Computed values

Task: estimate the HSE06 result for the SrH4N2 (110) surface (I41/amd, tetragonal) (9.6 Å film).
Answer: valence band maximum below the vacuum level 5.06 eV

Task: estimate the r²SCAN+rVV10 result for the Co3Mo (100) surface (Pmmn, orthorhombic) (6.0 Å film) (remark: doubtful).
Answer: density of states within about 0.2 eV of the Fermi energy 0.906 states/eV per atom, spin polarization near the Fermi level -18.52 % and largest single-site spin moment (m_max) 1.459 μB

Q: What does optPBE-vdW give for the Li2RbF3 (100) surface (I4/mmm, tetragonal) (5.8 Å film)?
A: The electron affinity (EA) is 1.75 eV.

Task: estimate the HISS result for the Zn4RhZr5 (110) surface (P4/mmm, tetragonal) (9.4 Å film).
Answer: work function φ 4.17 eV

Task: estimate the HISS result for a neutral scandium antisite on the hafnium site in ZrHf2Sc3N6 (C2/m, monoclinic) (36-atom cell).
Answer: density of states within about 0.4 eV of the Fermi energy 0.175 states/eV per atom

Task: estimate the rMS-RPBEl result for the (110) surface of V2AuS4 (Imm2) (15.3 Å film).
Answer: work function φ 4.73 eV

Q: What does r2SCAN give for a neutral vacant magnesium site (site 1 of 2) in LaMg2 (P63/mmc, hexagonal) (36-atom cell)?
A: The density of states within about 0.4 eV of the Fermi energy is 0.966 states/eV per atom.

Q: What does PBEsol give for substitutional lead on the antimony site in SnNiSb (R-3m, rhombohedral) (1 in 8) (remark: doubtful)?
A: The substitution energy is 0.36 eV.

Q: What does optB88-vdW give for the SrO2 (100) surface (Immm, orthorhombic) (10.5 Å film)?
A: The theoretical direct band gap is 2.014 eV.

Q: What does HISS give for the SnInSb (11-20) surface (P63mc, hexagonal) (6.4 Å film) (remark: doubtful: it includes the strain energy of another functional's geometry)?
A: The surface energy σ is 0.27 J/m^2.

Q: What does PBEsol give for a neutral aluminum antisite on the niobium site (next to 3 Al, 6 Co, 6 Mn and 1 Nb) in AlCo3Mn5Nb3 (P3m1, trigonal) (36-atom cell)?
A: The density of states within about 0.4 eV of the Fermi energy is 1.196 states/eV per atom, the spin polarization near the Fermi level is -2.08 % and the largest single-site spin moment (m_max) is 0.694 μB.

Task: estimate the PBEsol result for AuIr2Ta2 (P4/mbm, tetragonal).
Answer: B_0 250 GPa

As measured, undoped LuVO4 (I41/amd) has a band gap of 3.76 eV (optical absorption).
Q: What does LDA give for Se substituting for O in scheelite-type LuVO4 (I41/a) (12.5% Se)?
A: The theoretical maximum bandgap in the neighbourhood of the Fermi energy is 1.303 eV and the theoretical gap between the highest occupied and lowest unoccupied levels is 1.303 eV.

Q: What does r²SCAN+D3(BJ) give for the ZnBaO2 (010) surface (Pna21, orthorhombic) (7.3 Å film)?
A: The surface energy σ is 0.74 J/m^2.

Q: What does GAM give for the VCoS3 (100) surface (P21/m, monoclinic) (5.8 Å film)?
A: The density of states within about 0.2 eV of the Fermi energy is 1.041 states/eV per atom.

Q: What does PBEsol+DMFT give for Ta substituting for Hf in Hf2Co3NiSi4 (P-4m2) (1 in 8)?
A: The largest long-lived d-shell local moment in the paramagnetic state is 0.331 μB and the maximum equal-time d-shell moment is 1.361 μB.

Task: estimate the HSE06 result for the (110) surface of MnNi2Ga3 (P4/mmm) (7.7 Å film).
Answer: magnetic moment per atom 0.58 μ_B/atom

Q: What does Stillinger-Weber (force field) give for Cd2Zn3SeSTe3 (Cm)?
A: The polycrystalline shear wave velocity is 2.146 km s⁻¹ and the elastic-constant Debye temperature T_D is 237.1 K.

Task: estimate the r²SCAN+rVV10 result for the (100) surface of Nb8Mn (I4/mmm) (9.7 Å film).
Answer: density of states within about 0.2 eV of the Fermi energy 1.038 states/eV per atom

Q: What does SevenNet-0 (machine-learned potential) give for Li2TaO3 (C2/m)?
A: The Hill-averaged shear modulus G_H is 44.46 GPa, the E_VRH is 115.3 GPa, the ν_VRH is 0.297, the longitudinal sound speed in the polycrystalline material is 4.741 km s⁻¹, the polycrystalline shear wave velocity is 2.548 km s⁻¹ and the elastic-constant Debye temperature T_D is 395.6 K.

Q: What does r2SCAN give for Pt5ZnAs (P4/mmm)?
A: The density of states within about 0.4 eV of the Fermi energy is 0.434 states/eV per atom.

Task: estimate the PBEsol result for LiCuGa2Se4 (I-42m).
Answer: crystal density 4.977 g/cm^3, average distance from each atom to its closest neighbor 2.403 Å, lattice parameter a 5.525 Å, lattice parameter c 11.49 Å and average distance from Ga to its 4 nearest neighbors 2.434 Å

Q: What does r2SCAN give for the Ni4Pd (110) surface (I4/m, tetragonal) (8.0 Å film)?
A: The work function φ is 4.37 eV.

Q: What does r²SCAN+SOC give for a neutral vacant germanium site in IrTiGe (Pnma, orthorhombic) (24-atom cell, from the pure elements) (remark: doubtful: it includes the strain energy of another functional's geometry)?
A: The formation enthalpy is 2.18 eV.